First-principles data

[HISS] TiNbBi [P4/nmm]: electronic DOS in a window of about ±0.2 eV centered on the Fermi energy = 0.329 states/eV per atom
[PBEsol0] Ba3SSe2 [P-3m1], +1% (11-20) biaxial strain: computed Eg = 3.4 eV
[r²SCAN] Mg2FeH6 [Fm-3m]: E_form = -0.3 eV atom⁻¹; vs observed: formation enthalpy = -247.2 kJ/mol
[PET-OMAD-S (machine-learned potential)] W3MoO12 [I4mm], +1.2% [100] uniaxial strain: E_strain = 2.797 meV per atom, stress along the uniaxial loading direction (positive for tension) = 5.410 GPa
[PBEsol+DMFT] Fe2Ni12GaGe [I4/mmm]: computed Eg = 0.0 eV
[PBEsol+D3(BJ)] AuZn2Pb [P4/mmm]: electronic DOS in a window of about ±0.2 eV centered on the Fermi energy = 0.352 states/eV per atom, average Fermi velocity = 10.76 10⁵ m/s
[r2SCAN+D3(BJ)] HfS2 [P63/mmc]: strong-absorption onset (α = 10 μm⁻¹) = 1.718 eV, reflectance R at λ = 589 nm = 31.61 %, real refractive index (589 nm) = 3.258, extinction coefficient at 589 nm = 0.961, real refractive index (193 nm) = 2.523, extinction coefficient at 193 nm = 1.654; vs observed: HfS2 (P-3m1): refractive index = 2.49
[r²SCAN] γ-Si3N4, -0.8% [110] uniaxial strain: computed minimum direct energy gap = 3.961 eV; vs observed: unstrained Si3N4 (c (cubic), Fd-3m): band gap = 4.8 eV
[SevenNet-l3i5 (machine-learned potential)] NiRhTe [F-43m]: mean atomic volume = 18 Å3/atom
[GGA-PBEsol] MnIrCoAl [P4/nmm], +1.6% [001] uniaxial strain: a-axis length = 4.120 Å, c lattice constant = 5.911 Å, crystal density = 11.03 g/cm^3, average nearest-neighbor distance ⟨dNN⟩ = 2.523 Å, smallest first-neighbour distance of aluminum = 2.540 Å, largest Al–ligand distance in the first coordination shell = 2.559 Å
[TM] FeCo9Pt2 [P3m1], +2% (11-20) biaxial strain: magnetization M = 1.6 μB per atom
[HSE] LaTaN2O [Fmmm]: computed Eg = 1.6 eV; vs observed: LaTaN2O (phase not stated): optical gap = 2.0 eV (powder, diffuse reflectance onset)
[GGA-PBEsol] PdCrO4 [Cmmm], ferromagnetic alignment: a-axis length = 6.274 Å, b lattice parameter = 6.326 Å, c lattice constant = 2.990 Å, crystal density = 6.224 g/cm^3, average nearest-neighbor distance ⟨dNN⟩ = 1.881 Å
[r²SCAN] Fe2Rh2Pd3 [R3m]: electronic DOS in a window of about ±0.2 eV centered on the Fermi energy = 0.914 states/eV per atom, spin polarization near EF = -28.45 %, largest local spin magnetic moment μ_spin = 3.329 μ_B
[HSE] delafossite InAgO2, +2.25% [1-100]/[11-20] shear strain: computed Eg = 1.6 eV; vs observed: unstrained InAgO2 (R-3m): optical gap = 1.9 eV (optical onset)
[LDA] Pb2H3Br [P-3m1]: reflectance R at λ = 589 nm = 38.63 %, real refractive index (589 nm) = 3.543, extinction coefficient at 589 nm = 1.567, real refractive index (193 nm) = 0.803, extinction coefficient at 193 nm = 1.913
[WC] SrAuBi [P63/mmc]: elastic modulus C44 = 19.98 GPa, Poisson's ratio (Voigt–Reuss–Hill average) = 0.279, longitudinal acoustic velocity (polycrystalline average) = 2.940 km/s, isotropic aggregate VS = 1.627 km/s, ΘD (elastic) = 175.3 K
[HSE] BeCd5O6 [P3m1]: mean atomic volume = 15 Å3/atom
[LDA] HfGa2-type TiAl2, -0.75% (001) biaxial strain: electronic DOS in a window of about ±0.4 eV centered on the Fermi energy = 0.462 states/eV per atom
[DD-PBE0] Se2S [P21], -3.6% biaxial strain in the (001) plane: computed minimum direct energy gap = 2.313 eV
[RPA@r2SCAN] CdGe3C2 [P3m1]: E_form = 0.9 eV atom⁻¹
[r²SCAN] Mg3Zn5S6Se2 [P3m1], constrained to the Cd3Zn5S6Se2 lattice: computed minimum direct energy gap = 2.065 eV
[r²SCAN] MnPt7 [I4/mmm], +1% [110] uniaxial strain: electronic DOS in a window of about ±0.2 eV centered on the Fermi energy = 0.977 states/eV per atom, spin polarization near EF = 15.97 %, largest local spin magnetic moment μ_spin = 4.072 μ_B, E_strain = 1.036 meV per atom, stress along the uniaxial loading direction (positive for tension) = 2.250 GPa
[rSCAN] Zr2GeSbTe2 [P-4m2]: electronic DOS in a window of about ±0.2 eV centered on the Fermi energy = 0.324 states/eV per atom